DFT results

compound; space group; system; expt.; theory; result
Au3AsTe3; R3m; on the lattice of Tl3AsTe3; -; PBEsol; "average nearest-neighbour interatomic distance 2.694 angstrom; average distance from the Au site to its 14 nearest neighbors 3.865 angstrom"
Sn2Si5C; I-4; -; -; PBE0; computed Eg 1.51 eV
Hf2Co2Ag; P4/mbm; -; -; PBEsol; ΔHf -0.28 eV atom⁻¹
In2LaNaI6; R3; -; -; PBEsol; volume per atom 43.1 Å^3/atom
zinc-blende ZnTe; -; +1.2% shear strain between [110] and [001]; unstrained ZnTe (F-43m): electron mass = 0.124 m_e; HISS; me* 0.13 m_0
AlCo2Si2; P-3m1; -; -; r2SCAN; "elastic modulus C33 444.6 GPa; elastic modulus C44 91.08 GPa; Hill-averaged Poisson ratio 0.259; polycrystalline longitudinal elastic wave velocity vl 7.915 km s⁻¹; S-wave velocity of the polycrystalline material 4.516 km s⁻¹; Debye temperature ΘD from the average sound velocity 652.0 K"
SnInAg; F-43m; -; -; PET-OMat-S (machine-learned potential); volume per atom 27.0 Å^3/atom
Rb2NaCoH6; P-3m1; +1.2% shear strain between [0001] and [1-100]; -; r2SCAN; "median photon energy of the optical transitions 6.837 eV; strain energy 0.039 meV atom⁻¹; shear stress component 0.062 GPa"
CoGe2; I4/mcm; -; -; PBEsol; bulk modulus K 155 GPa
KCNS; Pbcm; +2% uniaxial strain along [100]; unstrained KCNS (Pbcm): volume = 20.93 Å³/atom (diffraction); PET-OMAD-S (machine-learned potential); volume per atom 20.7 Å^3/atom
Sn3Si2GeN8; Cm; at 10 GPa; -; HSE06; computed Eg 2.66 eV
NiCu2Co3; C2/m; -; -; SOGGA11; "N(E) within ~0.2 eV of EF 1.082 states/eV per atom; spin polarization ratio near the Fermi energy -65.64 %; largest on-site spin moment 1.503 μ_B"
Mo2WTaSe8; P-6m2; +3% biaxial strain in the (0001) plane; -; r2SCAN+rVV10; volume per atom 22.1 Å^3/atom
Sn4GeSiC2; Pm; at 2 GPa; -; PBEsol; volume per atom 21.4 Å^3/atom
Pd4YCaSi2P2; P4mm; +3% uniaxial strain along [110]; -; r2SCAN; "lattice parameter a 4.147 angstrom; unit cell dimension c 9.871 angstrom; ρ_calc 6.585 g/cm³; average nearest-neighbour interatomic distance 2.483 angstrom; minimum first-shell coordination distance d_min of Ca 3.057 angstrom; longest center-to-vertex distance in the Ca coordination polyhedron 3.250 angstrom"
kesterite ZnCu2GeTe4; -; -; -; HSE06; computed Eg 0.56 eV